zinc-blende CTi (F-43m) by DFT (PBE) (remark: without LO-TO splitting) => highest phonon wavenumber at q = 0 (without LO–TO splitting) 542 cm^-1
vacancy-ordered double perovskite K2PtBr6 (Fm-3m), +3% biaxial strain in the (001) plane by DFT (LDA) (remark: without LO-TO splitting) => highest phonon wavenumber at q = 0 (without LO–TO splitting) 248 cm^-1 [measured: unstrained K2PtBr6 (cubic, Fm-3m): highest zone-centre phonon 251 cm⁻¹ (powder, infrared and INS)]
NaNbSe2 (P6_3/mmc), +2.4% biaxial strain parallel to (0001), zero out-of-plane strain by DFT (PBEsol) (remark: without LO-TO splitting) => highest phonon wavenumber at q = 0 (without LO–TO splitting) 301 cm^-1
Pb2ZrSnO6 (Pmm2) by SevenNet-l3i5 (machine-learned potential) (remark: without LO-TO splitting) => highest phonon wavenumber at q = 0 (without LO–TO splitting) 674 cm^-1
CaIn2Si2 (P4mm) by PBE+D3(BJ) (remark: without LO-TO splitting) => highest phonon wavenumber at q = 0 (without LO–TO splitting) 335 cm^-1
ordered Rb0.5K0.5Cl (P4/mmm), uniaxial strain ε = -1.6% along [001] by DFT (PBE) (remark: without LO-TO splitting) => highest phonon wavenumber at q = 0 (without LO–TO splitting) 174 cm^-1
AgNa3O (Pm-3m), (001) biaxial strain, ε = -0.8% by DFT (PBEsol) (remark: without LO-TO splitting) => highest phonon wavenumber at q = 0 (without LO–TO splitting) 362 cm^-1
YAlO3 (I4/mcm) by DFT (PBEsol) (remark: without LO-TO splitting) => highest phonon wavenumber at q = 0 (without LO–TO splitting) 790 cm^-1
O3Rh2 (R-3c), (0001) biaxial strain, ε = +2% by r²SCAN+D3(BJ) (remark: without LO-TO splitting) => highest phonon wavenumber at q = 0 (without LO–TO splitting) 616 cm^-1
L10 FeNi by EAM (force field) (remark: without LO-TO splitting) => highest phonon wavenumber at q = 0 (without LO–TO splitting) 512 cm^-1
trigonal Te (P3121) by SCAN (remark: without LO-TO splitting) => highest phonon wavenumber at q = 0 (without LO–TO splitting) 131 cm^-1 [measured: highest zone-centre phonon 141 cm⁻¹ (Raman at room temperature)]
Al2AsSb (R3m) by WC (remark: without LO-TO splitting) => highest phonon wavenumber at q = 0 (without LO–TO splitting) 358 cm^-1
ScAl3N4 (Pmm2) by DFT (PBE) (remark: without LO-TO splitting) => highest phonon wavenumber at q = 0 (without LO–TO splitting) 726 cm^-1
Pb2CaCl6 (I4/mmm) by PET-MAD-S 1.6 (machine-learned potential) (remark: without LO-TO splitting) => highest phonon wavenumber at q = 0 (without LO–TO splitting) 274 cm^-1
ordered GaAs0.75Sb0.25 (Pmm2) by CHGNet 0.3.0 (machine-learned potential) (remark: without LO-TO splitting) => highest phonon wavenumber at q = 0 (without LO–TO splitting) 143 cm^-1
BeP2Sc2Se (P-6m2) by DFT (PBE) (remark: without LO-TO splitting) => highest phonon wavenumber at q = 0 (without LO–TO splitting) 898 cm^-1